HSE06@PBE run on Mg3SeTe2 (space group P3m1), -1% biaxial strain in the (0001) plane finished: calculated band gap = 2.64 eV
DFT (PBEsol) run on YTaO4 (space group P-4m2) finished: calculated band gap = 2.32 eV [measured: YTaO4 (phase not stated): optical gap = 5.2 eV (luminescence excitation spectrum)]
r²SCAN+D4 run on AlN, lattice parameters set to GaN values finished: calculated band gap = 4.24 eV [measured: unstrained AlN (wurtzite, P63mc): band gap = 6.02 eV (298 K)]
DFT (PBEsol) run on LiCuPbN2 (space group P-4m2), at 12 GPa finished: calculated band gap = 0.00 eV
hybrid DFT (HSE06) run on GeSb2STe3, 2D sheet, -0.8% uniaxial strain along the shortest lattice vector finished: calculated band gap = 0.47 eV
GW (G0W0 from PBE) run on c-BP, [111] axis strained by -4.5%, remaining dimensions unchanged finished: calculated band gap = 1.37 eV [measured: unstrained BP (F-43m): band gap = 2.1 eV]
WC run on InGa5As3Bi3 (space group P3m1) finished: calculated band gap = 0.00 eV
SCAN run on Rb2K2Se3S3 (space group Cm) finished: calculated band gap = 1.10 eV